compound, symmetry, case, theory, result, expt.
La4NiO8, Cmmm, +1% uniaxial strain along [001], PBEsol, cell volume per atom 13.5 Å3/atom, -
C10H10O4S2, P-1, at 8 GPa, MGGAC, directional harmonic mean hole mass ⟨1/mh*⟩⁻¹ 1.039 m₀, -
Ti2WAl2, C2/m, -1.2% biaxial strain in the (001) plane, r2SCAN, cell parameter a 12.75 Å; b-axis lattice constant 4.420 Å; lattice parameter c 2.835 Å; D_calc 7.068 g/cm³; average nearest-neighbour interatomic distance 2.623 Å; smallest first-neighbour distance of titanium 2.660 Å, -
TaSi2, Cmcm, -, LDA, cell volume per atom 14.6 Å3/atom, TaSi2 (P6422): volume = 14.47 Å³/atom (diffraction)